DFT results

| formula | space group | theory | result | measured |
|---|---|---|---|---|
| samarium silver selenide SmAgSe2 | P3m1 | r²SCAN+rVV10 | formation energy from the elements -1.39 eV/atom | - |
| pyrite-type CuSe2 | - | r²SCAN with the coupling to phonons | r2SCAN Sommerfeld coefficient 6.56 mJ/(mol K²) | - |
| calcium palladium titanium oxide Ca2PdTiO6 | P21/c | DFT (r2SCAN) | formation energy from the elements -2.55 eV/atom | - |
| NbBO4 | I41/amd | DFT (r2SCAN) | lattice thermal conductivity along the most conductive direction at 300 K (BTE, r2SCAN) 45.77 W/(m·K); phonon mean free path at 50% cumulative lattice thermal conductivity at 300 K (BTE, r2SCAN) 109.3 nm; κL (avg., isotopically pure, 300 K, r2SCAN-BTE) 38.45 W/(m·K); 4ph scattering rate Γ_4ph normalised by the total rate for heat-carrying modes at 300 K (BTE with r2SCAN force constants) 2 % | - |
| cesium potassium arsenide Cs5KAs2 | P4/mmm | r²SCAN+rVV10 | volume 40.5 Å³ per atom | - |
| kalsilite (KAlSiO4) | P63 | hybrid DFT (HSE06) | volume 14.6 Å³ per atom | volume 14.32 Å³/atom (diffraction) |
| Ti2Ga intermetallic | P63/mmc | DFT (r2SCAN) | formation energy from the elements -0.46 eV/atom | formation enthalpy -117 kJ/mol (powder, 298 K, direct synthesis calorimetry) |
| calcium zinc arsenide CaZn2As2 | P-3m1 | r²SCAN+rVV10 | net magnetization 0.00 μB/atom | - |